Computed values

| Crystal | Space group | Case | Functional | Remark | Result | expt. |
|---|---|---|---|---|---|---|
| HfGeO<sub>4</sub> | Cmmm | - | PW91 | - | volume 11.3 Å³/atom | HfGeO4 (I41/a): volume 10.34 Å³/atom (diffraction) |
| Ge<sub>2</sub>SSe | - | 2D sheet, strained -2% along both in-plane axes | WC | - | ionization energy 4.05 eV | - |
| TaNbRh<sub>6</sub> | P4/mmm | - | RPBE | doubtful: it includes the strain energy of another functional's geometry | energy of formation -0.52 eV/atom | - |
| AuCuSn2 | Pnnm | -2% uniaxial strain along [010] | MACE-MPA-0 (machine-learned potential) | - | volume 21.6 Å³/atom | - |
| face-centered cubic Ag | - | - | LDA | - | density of states within about 0.2 eV of the Fermi level 0.256 states/eV per atom; mean Fermi velocity 14.45 10⁵ m/s; shear modulus (Hill average) 37.93 GPa; Young's modulus (Hill average) 104.1 GPa; elastic constant C11 161.8 GPa; elastic constant C12 121.8 GPa | shear modulus 28 GPa (fcc), Young's modulus 75.8 GPa (fcc, average), C11 124 GPa (single crystal, 300 K), C12 93.4 GPa (single crystal, 293 K) |
| CsBiF<sub>4</sub> | R-3m | - | rev-vdW-DF2 | doubtful | mean electron mass 1.28 m_e | - |
| spinel FeCr<sub>2</sub>O<sub>4</sub> | - | +2% equibiaxial strain in (001), other strain components zero | r²SCAN+rVV10 | - | largest spin moment on one atom 3.275 μB | - |
| NaBiSn<sub>2</sub>O<sub>6</sub> | P4mm | - | r2SCAN | doubtful | hole mass (harmonic mean over directions) 1.866 m_e | - |
| B2 LuAu | Pm-3m | - | vdW-DF-cx | - | bulk modulus 123 GPa | - |
| AlB<sub>7</sub>N<sub>8</sub> | Imm2 | - | MACE-MPA-0+D3(BJ) (machine-learned potential) | doubtful: it relaxed to a cell whose proportions differ from the given one's by over 8% | volume 10.5 Å³/atom | - |
| InAu<sub>7</sub>O<sub>4</sub> | C2/m | +1% biaxial strain parallel to (100) | PBE | - | energy relative to the unstrained cell 0.226 meV/atom; mean in-plane stress, positive in tension 0.237 GPa | - |
| Ta<sub>5</sub>NbC<sub>6</sub> | C2/m | uniaxial [100] strain of +0.8% | r2SCAN | - | lattice constant a 10.57 Å; lattice constant b 3.157 Å; lattice constant c 8.925 Å; density 13.20 g/cm³; mean distance to the nearest neighbour 2.224 Å; shortest distance from C to its first shell of neighbours 2.217 Å | - |
| W2MoSi6 | C222 | -1.2% biaxial strain in the (100) plane | PBEsol | without LO-TO splitting | top optical phonon 438 cm-1 | - |
| Sn<sub>2</sub>NCl | R-3m | - | PBE | - | energy of formation 0.04 eV/atom | - |
| Rb<sub>2</sub>Mg<sub>8</sub>YLuSb<sub>8</sub> | C2/m | - | PBEsol | doubtful: the gap is so narrow that the bands may be inverted | mean electron mass 0.27 m_e | - |
| alpha-quartz SiO2 | P3121 | +1% biaxial strain in the (11-20) plane | PET-OMat-S (machine-learned potential) | - | energy relative to the unstrained cell 0.802 meV/atom; mean in-plane stress, positive in tension 1.023 GPa | - |
| MgZn<sub>3</sub>Se<sub>4</sub> | Cm | - | SevenNet-l3i5+D3(BJ) (machine-learned potential) | without LO-TO splitting | top optical phonon 304 cm-1 | - |
| Ni | Fm-3m | - | PBE | - | density of states within about 0.2 eV of the Fermi level 1.743 states/eV per atom; mean Fermi velocity 2.737 10⁵ m/s; spin polarisation near the Fermi level -80.39 %; largest spin moment on one atom 0.676 μB | ordered moment 0.62 μB (for Ni, neutron scattering) |
| AgGaSeTe | P3m1 | - | PBEsol | doubtful | density of states within about 0.2 eV of the Fermi level 0.093 states/eV per atom | - |
| wurtzite MgTe | - | -1.5% biaxial strain parallel to (0001) | HSE06@PBE | - | calculated band gap 3.15 eV | unstrained MgTe (β, wurtzite, P63mc): band gap 3.49 eV (direct) |
| Tl2MnAlO4 | Imma | - | r2SCAN | - | net moment 0.00 μB/atom | - |
| W<sub>2</sub>MoO<sub>9</sub> | Cmmm | - | RPBE | doubtful: it includes the strain energy of another functional's geometry | energy of formation -1.87 eV/atom | - |
| LiSn<sub>3</sub>O<sub>4</sub> | Cmmm | pressurized to 20 GPa | LAK | - | density of states within about 0.2 eV of the Fermi level 0.250 states/eV per atom | - |
| CaY<sub>6</sub>Li | P-6m2 | - | PBEsol | - | volume 30.8 Å³/atom | - |
| ScNbO<sub>4</sub> | P-4m2 | - | r2SCAN | - | density 5.275 g/cm³; mean distance to the nearest neighbour 2.010 Å; lattice constant a 3.495 Å; lattice constant c 5.201 Å; mean distance from the Sc site to its 4 nearest neighbours 2.050 Å | - |
| hedenbergite (CaFeSi<sub>2</sub>O<sub>6</sub>) | - | -2% biaxial strain parallel to (100) | PET-OMat-S (machine-learned potential) | - | volume 11.5 Å³/atom | unstrained CaFeSi2O6 (C2/c): volume 11.25 Å³/atom (diffraction) |
| Hg<sub>3</sub>Li | P6<sub>3</sub>/mmc | - | r2SCAN | - | density of states within about 0.2 eV of the Fermi level 0.271 states/eV per atom | - |
| delta-TiN | - | - | LDA | - | density of states within about 0.2 eV of the Fermi level 0.386 states/eV per atom; mean Fermi velocity 7.556 10⁵ m/s; shear modulus (Hill average) 212.0 GPa; Young's modulus (Hill average) 522.6 GPa; elastic constant C11 691.4 GPa; elastic constant C12 142.7 GPa | shear modulus 192 GPa (cubic), Young's modulus 440 GPa, C11 625 GPa (cubic), C12 171 GPa (cubic) |
| IrCu | P-6m2 | - | SevenNet-0 (machine-learned potential) | - | energy of formation 0.10 eV/atom | - |
| MoCo2 | Fd-3m | - | LDA | - | net moment 0.20 μB/atom | - |
| Al2AsP | P-4m2 | -0.5% uniaxial strain along [110] | r2SCAN | - | volume 21.7 Å³/atom | - |
| WTaS<sub>4</sub> | P-3m1 | - | rVV10 | - | lattice constant a 3.289 Å; lattice constant c 24.77 Å; density 7.057 g/cm³; mean distance to the nearest neighbour 2.469 Å | - |